Computed values

1. spinel Er2CdS4, geometry optimized with r2SCAN: r²SCANh (remark: 4f levels left out) calculated minimum direct band gap 2.16 eV; vs experiment: optical gap = 1.8 eV (spinel, approximate, optical absorption)
2. CsIO3 (space group R3m), on the r2SCAN structure: DD-RSH-CAM with spin-orbit coupling calculated minimum direct band gap 5.72 eV; vs experiment: band gap = 4.2 eV (powder)
3. wurtzite BeO (space group P63mc), geometry optimized with r2SCAN: LAK calculated minimum direct band gap 9.03 eV; vs experiment: band gap = 10.6 eV
4. RbTi2(PO4)3 (space group R-3c): optB86b-vdW calculated minimum direct band gap 2.82 eV
5. GaF3 (space group R-3c), on the r2SCAN structure: DD-RSH-CAM with spin-orbit coupling calculated minimum direct band gap 12.12 eV; vs experiment: band gap = 9.8 eV
6. EuGa2Se4 (space group Fddd): r²SCAN0 calculated minimum direct band gap 3.31 eV
7. KNb3O8 (space group Cmcm), geometry optimized with r2SCAN: G₀W₀@HSE06 calculated minimum direct band gap 5.23 eV
8. K2Hg(CN)4 (space group Fd-3m): B3LYP calculated minimum direct band gap 7.82 eV
9. perovskite RbMnF3 (space group Pm-3m): HSE06 calculated minimum direct band gap 5.57 eV
10. Zn2MoO4(SeO3) (space group P21), geometry optimized with r2SCAN: G₀W₀@PBE calculated minimum direct band gap 6.06 eV
11. rock-salt RbBr, structure relaxed with r2SCAN+rVV10: PBE0 calculated minimum direct band gap 6.25 eV; vs experiment: band gap = 7.5 eV (at an uncertain temperature)
12. CsSbSe2 (space group P21/c): r²SCAN0 calculated minimum direct band gap 3.02 eV